{"compound": "WS2", "space_group": "P63/mmc", "method": "optB88-vdW", "volume per atom [A^3/atom]": 18.4, "experiment": "volume 17.68 Å³/atom (diffraction)"}
{"compound": "C4NbZr3(11-20)", "space_group": "R-3m, no. 166", "system": "t_film = 4.9 Å", "method": "PBE", "DOS within ~0.2 eV of EF [states/eV per atom]": 0.445}
{"compound": "ordered YAl0.5Ga0.5O3", "space_group": "R-3, no. 148", "method": "SevenNet-0 (machine-learned potential)", "volume per atom [A^3/atom]": 10.9}
{"compound": "Pd", "space_group": "Fm-3m", "method": "LDA", "intraband plasma frequency ωp (isotropic average) [eV]": 7.398, "bulk resistivity × MFP, directional mean [10⁻¹⁶ Ω m²]": 4.126, "experiment": "plasma energy 6.5 eV (crystalline, Drude range up to 0.16 eV, damping 0.16 eV, optical)"}
{"compound": "CSi3", "space_group": "R3m, no. 160", "system": "Sb incorporated on the C sublattice (Sb_C), 1 in every 7 substituted", "method": "PBE", "DOS within ~0.4 eV of EF [states/eV per atom]": 0.192}
{"compound": "Mo2Si6W", "space_group": "C222, no. 21", "method": "rSCAN", "remark": "doubtful: it includes the strain energy of another functional's geometry", "heat of formation [eV atom⁻¹]": -0.36}
{"compound": "C4NNb4Ta", "space_group": "Amm2, no. 38", "method": "r²SCAN", "computed bandgap energy [eV]": 0.00}
{"compound": "Al2O3", "system": "slab model of the (0001) surface, approx. thickness 9 Å, Sc instead of the outermost Al", "method": "AM05", "remark": "doubtful", "computed lowest direct band-gap energy E_dir [eV]": 2.837}